Compound	Space group	System	Theory	Mean atomic volume [Å³ per atom]	experiment
Sc4SiGe3	Cm	-	HSE06	18.7	-
HfIr5Al4	P4/mmm	+1.5% uniaxial strain along [001]	r2SCAN	14.2	-
Co2Ni2AgAl5	P2/m	at 6 GPa	PBEsol	11.9	-
NdSCl	P4/nmm	-	PBEsol	21.5	-
KYCl2Br2	R3m	-	r2SCAN	30.5	-
C4H12Ag2N4O8Pt	P21/c	at 0.5 GPa	HSE06+D3	10.3	C4H12Ag2N4O8Pt (P21/c) at ambient pressure: volume 10.39 Å³/atom (120 K, diffraction)
Zn3MgO	Pm-3m	-	OFR2	15.1	-
Ca2TaPbO6	R3	-	PBEsol	13.9	-
PbBi4S7	Cm	-	rev-vdW-DF2	26.4	-
W2MoO6	P-31m	-	HSE06	10.6	-
aluminum arsenide	I4/mmm	-	PET-MAD-S 1.6 (machine-learned potential)	18.3	AlAs (F-43m): volume 22.67 Å³/atom (diffraction)
Al	Pm-3n	-	PBEsol	16.6	Al (Fm-3m): volume 16.60 Å³/atom (diffraction)
H4NiO2Br2	C2/m	-	PBEsol	13.0	-
SrPdCl6	R-3m	-	r2SCAN	27.0	-
RbFeAlF6	Imma	-	PBE+U	14.9	-
delta-AuSn	-	+1% biaxial strain in the (0001) plane	PBEsol+D3(BJ)	22.0	unstrained AuSn (P63/mmc): volume 22.35 Å³/atom (diffraction)
In3Sb2As	I4/mmm	+1.6% uniaxial strain along [110]	r2SCAN	26.9	-
CaLaAuCu	F-43m	-	r2SCAN	24.2	-
Pb2RuTaO6	P4/mmm	at 5 GPa	TM	12.7	-
CoPt3Ti3Al	C222	-	EAM (force field)	15.4	-
Ag2GeSiTe4	Fmm2	-	r2SCAN	30.7	-
GeH3BCl5PSn	P21/m	at 1 GPa	rVV10	23.3	-
FeCo	Pnma	-	r2SCAN	11.5	FeCo (Pm-3m): volume 11.66 Å³/atom (diffraction)
TiFe2Al	P4/mmm	-2.25% biaxial strain in the (100) plane	vdW-DF2	12.6	-